Calculated properties

Calculations on inverse trirutile Mn2TeO6 (space group P42/mnm) with r2SCAN yield a magnetic moment per atom of 0.00 μB per atom. Calculations on TiSn15O32 (space group Fmmm) with B3LYP yield a cell volume per atom of 12.2 Å³/atom. With r2SCAN, we obtain for PtCd8Zn7Si16P32 (space group I-4) a density ρ of 3.88 g/cm3, a decomposition energy (negative if stable) of 40 meV per atom and a cohesion energy of 3.56 eV/atom. Calculations on BaIn (space group R-3m) with r2SCAN+rVV10 yield a shear modulus μ of 10 GPa and an E-modulus of 25 GPa. With r2SCAN, we obtain for Ti5Sn3O (space group P63/mcm) a density ρ of 6.78 g/cm3, a decomposition energy (negative if stable) of 13 meV per atom, a cohesion energy of 4.93 eV/atom and a density of states at the Fermi level of 0.61 per eV per atom. Calculations on MgZnSn2O6 (space group R3) with r2SCAN yield a cell volume per atom of 11.3 Å³/atom. With r2SCAN, we obtain for LaCrAsO (space group P4/nmm) a cell volume per atom of 18.9 Å³/atom. In experiments on it, the volume is 18.34 Å³/atom (300 K, diffraction). With HSE06, we obtain for La3CuSiS7 (space group P63) a calculated Eg^dir of 2.81 eV and a calculated electronic band gap Eg with SOC included of 2.64 eV. With HSE06, we obtain for Y3CoO6 (space group Cmc21) a formation energy per atom of -3.11 eV/atom. With HSE06 with spin-orbit coupling, we obtain for ScSbS3 (space group Pnma) an Eg,dir − Eg (HSE06+SOC) of 0.07 eV and a HSE06 energy gap without minus with spin-orbit interaction of 0.04 eV. Calculations on 15R-zinc monosulfide with HSE06 yield a calculated band gap Eg of 3.34 eV. Measurements on ZnS (phase not stated) find a band gap of 3.8 eV (n-type). With HSE06+D3, we obtain for Bi2SnS4 (space group R-3m) a calculated Eg^dir of 0.96 eV, a calculated electronic band gap Eg with SOC included of 0.36 eV, a density ρ of 6.45 g/cm3 and a decomposition energy (negative if stable) of 61 meV per atom. When Bi2SnS4 (hexagonal) is measured, the band gap is 0.54 eV. With derived from HSE06, and from the study of self-trapping (r2SCAN, with the carrier's self-interaction removed), with any spin-orbit correction, we obtain for Al11O15N (space group P1) a calculated bandgap with any SOC correction, minus the depth of the hole polaron level of 3.35 eV. Calculations on ZnIn2PbP4(114) surface (space group I-42m) with r2SCAN (remark: may be polar) yield a surface formation energy of 0.73 J m⁻². With r2SCAN, we obtain for MgHf2N3 (space group C2/m) a density ρ of 10.42 g/cm3, a cohesion energy of 6.55 eV/atom and a density of states at the Fermi level of 0.206 per eV per atom. With r2SCAN, we obtain for CaCuSn3 (space group I4mm) a cell volume per atom of 25.1 Å³/atom. With r2SCAN+rVV10, we obtain for Ba2P2S5 (space group Pca21) a cell volume per atom of 25.8 Å³/atom. With LDA, we obtain for Pd5Al2Si (space group Pbam) a magnetic moment per atom of 0.00 μB per atom. Calculations on a neutral Se vacancy in In2TeSe (space group P-6m2) (Se-rich) with r2SCAN yield a defect formation energy of 2.96 eV. With r2SCAN, we obtain for Ni3Ir2 (space group R-3m) a K0 of 262 GPa. Calculations on Rb2Ti2Se5 (space group C2/c) with r2SCAN+rVV10 yield a calculated Eg^dir of 1.37 eV. Calculations on SrYCl5(11-1) surface (space group C2/c) with r2SCAN yield an ionization potential of 7.77 eV. With RPBE, we obtain for rock-salt tantalum(IV) carbide(100) surface (space group Fm-3m) a ΔE_H (RPBE) of 0.13 eV. Calculations on cubic Laves phase ZrW2 with PBEsol yield a cell volume per atom of 18.2 Å³/atom. Measurements on it find a volume of 18.40 Å³/atom (diffraction).